Computed values

crystal, space group, system, lab value, theory, result
Al₂AsSb, No. 160, "(112̄0) plane strained biaxially by +2%, remaining dimensions unchanged", -, PBE, mean distance to the nearest neighbour 2.573 Å; shortest distance from Sb to its first shell of neighbours 2.659 Å; longest distance from Sb to its first shell of neighbours 2.731 Å
Co2NiSi6, P-3m1, -, -, GFN1-xTB (tight binding), volume 14 Å³/atom
Li-Au-Sn compound LiAuSn₂, No. 164, under uniaxial strain of -0.5% in the [0001] direction, -, CHGNet 0.3.0 (machine-learned potential), volume 24 Å³/atom
Ge₅Si₇, No. 8, -, -, GFN1-xTB (tight binding), calculated smallest direct gap 0.488 eV
Hf-Ta-Fe compound Hf₃TaFe₈, No. 156, -, "Hf3TaFe8 (P63/mmc): ordered moment = 1.02 μB (for Fe, 2 K, neutron powder diffraction)", PBE, largest spin moment on one atom 1.790 μB
hexagonal-diamond Ge, P63/mmc, -, Ge (Fd-3m): bulk modulus = 77.2 GPa, PBE, bulk modulus 60 GPa
Ru-Ni-Al compound RuNiAl₂, No. 99, under uniaxial strain of +0.5% in the [001] direction, -, TPSS, calculated band gap 0.0 eV
Pd-Ta compound Pd₃Ta, No. 139, keeping the Pd₃Cu lattice, -, PBEsol, density of states within about 0.2 eV of the Fermi level 0.329 states/eV per atom; mean Fermi velocity 5.634 10⁵ m/s; shear modulus (Hill average) 132.6 GPa; Young's modulus (Hill average) 352.3 GPa; elastic constant C11 447.0 GPa; elastic constant C12 298.1 GPa